{"formula": "Zn3Cd3S4Se2", "sg": "#5", "xc": "Stillinger-Weber (force field)", "remark": "without LO-TO splitting", "highest phonon wavenumber at q = 0 (without LO–TO splitting) [cm⁻¹]": 436}
{"formula": "Y5CN4", "sg": "#166", "xc": "r2SCAN meta-GGA", "remark": "without LO-TO splitting", "highest phonon wavenumber at q = 0 (without LO–TO splitting) [cm⁻¹]": 565}
{"formula": "Sr2Pt2Al3 intermetallic", "sg": "#12", "xc": "GGA-PBEsol", "remark": "without LO-TO splitting", "highest phonon wavenumber at q = 0 (without LO–TO splitting) [cm⁻¹]": 327}
{"formula": "HgCd2SeTe2", "sg": "#36", "xc": "GGA-PBEsol", "remark": "without LO-TO splitting", "highest phonon wavenumber at q = 0 (without LO–TO splitting) [cm⁻¹]": 182}
{"formula": "SrRh2Ga2 intermetallic", "sg": "#129", "xc": "MACE-MPA-0 (machine-learned potential)", "remark": "without LO-TO splitting", "highest phonon wavenumber at q = 0 (without LO–TO splitting) [cm⁻¹]": 199}
{"formula": "Fe2CoPt intermetallic", "sg": "#119", "xc": "r2SCAN meta-GGA", "remark": "without LO-TO splitting", "highest phonon wavenumber at q = 0 (without LO–TO splitting) [cm⁻¹]": 283}
{"formula": "rhodium platinum antimonide (RhPt3Sb8)", "sg": "#148", "xc": "GGA-PBEsol", "remark": "without LO-TO splitting", "highest phonon wavenumber at q = 0 (without LO–TO splitting) [cm⁻¹]": 212}
{"formula": "LaPd6Te2", "sg": "I4mm", "xc": "GGA-PBEsol", "remark": "without LO-TO splitting", "highest phonon wavenumber at q = 0 (without LO–TO splitting) [cm⁻¹]": 215}
{"formula": "ordered Mn2Ga0.5Al2.5", "sg": "#12", "xc": "GGA-PBEsol", "remark": "without LO-TO splitting", "highest phonon wavenumber at q = 0 (without LO–TO splitting) [cm⁻¹]": 382}
{"formula": "TaNi2Al5 intermetallic", "sg": "#139", "xc": "GGA-PBEsol", "remark": "without LO-TO splitting", "highest phonon wavenumber at q = 0 (without LO–TO splitting) [cm⁻¹]": 371}
{"formula": "tungsten molybdenum vanadium oxide (W2MoVO8)", "sg": "#65", "xc": "GGA-PBEsol", "remark": "doubtful; without LO-TO splitting", "highest phonon wavenumber at q = 0 (without LO–TO splitting) [cm⁻¹]": 738}
{"formula": "ordered In0.8Ga0.2As", "sg": "#82", "measured": "In0.8Ga0.2As (alloy, F-43m): highest zone-centre phonon = 250 cm⁻¹ (far-infrared reflectivity)", "xc": "GGA-PBEsol", "remark": "without LO-TO splitting", "highest phonon wavenumber at q = 0 (without LO–TO splitting) [cm⁻¹]": 240}
{"formula": "Cd4SSe2Te", "sg": "#121", "xc": "PET-OMAD-S (machine-learned potential)", "remark": "without LO-TO splitting", "highest phonon wavenumber at q = 0 (without LO–TO splitting) [cm⁻¹]": 262}
{"formula": "SrCa2Zn2 intermetallic", "sg": "#65", "xc": "PET-OMAD-S (machine-learned potential)", "remark": "without LO-TO splitting", "highest phonon wavenumber at q = 0 (without LO–TO splitting) [cm⁻¹]": 173}
{"formula": "V6Fe7", "sg": "R-3m", "xc": "SevenNet-0 (machine-learned potential)", "remark": "without LO-TO splitting", "highest phonon wavenumber at q = 0 (without LO–TO splitting) [cm⁻¹]": 342}
{"formula": "ordered GaSe0.25S0.75", "sg": "#12", "xc": "PET-OMat-S+D3(BJ) (machine-learned potential)", "remark": "without LO-TO splitting", "highest phonon wavenumber at q = 0 (without LO–TO splitting) [cm⁻¹]": 353}